Simulation summary

## GeBiSbSe4 in R3m
rev-vdW-DF2 results
lattice parameter a: 4.064 Å
unit cell dimension c: 39.04 Å
mass density: 6.415 g/cm3
average nearest-neighbour interatomic distance: 2.823 Å
mean interlayer d-spacing: 13.01 Å

## FeSi-type RuSi in P2$_1$3, #198, (001) face, t$_{film}$ = 9.5 Å
GGA-PBEsol results
remark: doubtful: it includes the strain energy of another functional's geometry
surface energy σ: 2.40 J m⁻²

## SnGeSSe in Pmc21
GGA-PBEsol results
lattice parameter a: 3.910 Å
b-axis length: 4.217 Å
unit cell dimension c: 10.98 Å
mass density: 5.544 g/cm3
average nearest-neighbour interatomic distance: 2.512 Å
shortest interatomic distance d$_{min}$: 2.384 Å

## Sn$_3$Si$_3$Ge$_{10}$ in Imm2, #44, manganese on the tin site (next to 2 Ge and 2 Si), 1/6 substitution
GGA-PBE results
remark: doubtful: the moment doesn't fit the electron count, so bands are partly filled on this k-mesh
net spin magnetic moment per cell: 3.444 μB
max. atomic spin moment m$_s$: 3.348 μB

## In$_2$CTe in R3m, #160, antimony on the tellurium site, 1/7 substitution
GGA-PBEsol results
average DOS within approximately ±0.4 eV of the Fermi level: 0.131 states/eV per atom

## Bi$_2$O$_2$Te in I4/mmm, #139, (101) face, t$_{film}$ = 11.4 Å
PBE+D4 results
VBM depth below vacuum: 3.89 eV

## Ge2SSe3 in P3m1, Sb substituting for Se (site 1 of 3), 1 in 12
PBE+D3 results
substitution energy: 0.14 eV

## rutile GeO$_2$, neutral lithium interstitial defect, O-rich case, periodic cell with 24 atoms
GGA-PBE results
remark: doubtful: it includes the strain energy of another functional's geometry
defect formation enthalpy ΔH$_f$: 0.65 eV

## orthorhombic MgGeN$_2$, neutral nitrogen vacancy (site 1 of 2), 32-site supercell, all Δμ = 0 relative to the elemental phases
PET-OMat-S (machine-learned potential) results
defect formation enthalpy ΔH$_f$: 2.75 eV

## Al$_2$O$_3$ in R3m, #160, (11$\bar{2}$0) face, t$_{film}$ = 4.5 Å
GGA-PBEsol results
VBM depth below vacuum: 6.42 eV

## CaMn2Sb2 in P-3m1, under -2.4% of biaxial strain in the (0001) plane (on the ordered crystal's own axes)
LDA results
max. atomic spin moment m$_s$: 3.707 μB
measured: unstrained CaMn2Sb2 (trigonal CaAl2Si2-type, P-3m1): ordered moment = 2.8 μB (for Mn, neutron diffraction)

## MnSe in R$\bar{3}$m, #166
TPSS results
max. atomic spin moment m$_s$: 4.243 μB

## InSbSe$_3$, nanosheet
LDA results
WF: 5.51 eV

## AgAl in R$\bar{3}$m, #166, neutral native silver interstitial, Ag-rich case, periodic cell with 32 atoms
r2SCAN+D4 results
remark: doubtful: it includes the strain energy of another functional's geometry
defect formation enthalpy ΔH$_f$: 2.68 eV

## Ga$_4$PAs$_3$ in Pmm2, #25, neutral native gallium interstitial, 32-site supercell, all Δμ = 0 relative to the elemental phases
GGA-PBE results
remark: doubtful: it includes the strain energy of another functional's geometry
defect formation enthalpy ΔH$_f$: 3.37 eV

## In$_3$GaSe$_3$S in P3m1, #156, neutral indium vacancy (next to 1 In and 3 Se), 32-site supercell, all Δμ = 0 relative to the elemental phases
rVV10 results
defect formation enthalpy ΔH$_f$: 2.57 eV

## MgZn$_4$O$_5$ in R$\bar{3}$m, #166, neutral zinc vacancy (site 1 of 2), 40-site supercell, all Δμ = 0 relative to the elemental phases
r²SCAN results
remark: doubtful: it includes the strain energy of another functional's geometry
defect formation enthalpy ΔH$_f$: 5.22 eV

## Hg4TeSe3 in P-43m
GGA-PBE results
remark: doubtful
shear modulus (VRH average): 11.12 GPa
isotropic Young's modulus in the Voigt–Reuss–Hill (VRH) scheme: 30.52 GPa
Voigt-Reuss-Hill Poisson ratio ν$_{VRH}$: 0.373
speed of sound (longitudinal, polycrystalline): 2.702 km/s
polycrystalline shear wave velocity: 1.217 km/s
elastic-constant Debye temperature T$_D$: 128.4 K

## TiSnS4 in P-3m1, under -1.2% of biaxial strain in the (0001) plane
PBE+D3(BJ) results
lattice parameter a: 3.488 Å
unit cell dimension c: 11.41 Å

## MoSeTe in Pm, #6
PBE+D3(BJ) results
remark: without LO-TO splitting
ω$_{max}$(Γ): 318 cm⁻¹

## MnCu in R-3m, (11-20) surface, 6.4 Å film
GGA-PBE results
remark: not the ground state
magnetic moment per atom: 1.86 μ_B/atom

## CsInTe$_3$ in P2$_1$/c, #14, (010) face, t$_{film}$ = 19.9 Å
HSE06@PBE results
calculated smallest direct gap: 1.830 eV

## wurtzite SiGe in P6$_3$mc, #186, (10$\bar{1}$0) face, slab thickness 16.9 Å, H-passivated
HSE06@PBE results
remark: doubtful: the k-mesh, or the interpolation on it, may be too coarse
electron affinity (EA): 3.34 eV

## Ag$_3$Cu$_4$Al$_3$ in P3m1, #156, platinum on the copper site (site 3 of 4), 25% Pt doping
GGA-PBE results
average DOS within approximately ±0.4 eV of the Fermi level: 0.309 states/eV per atom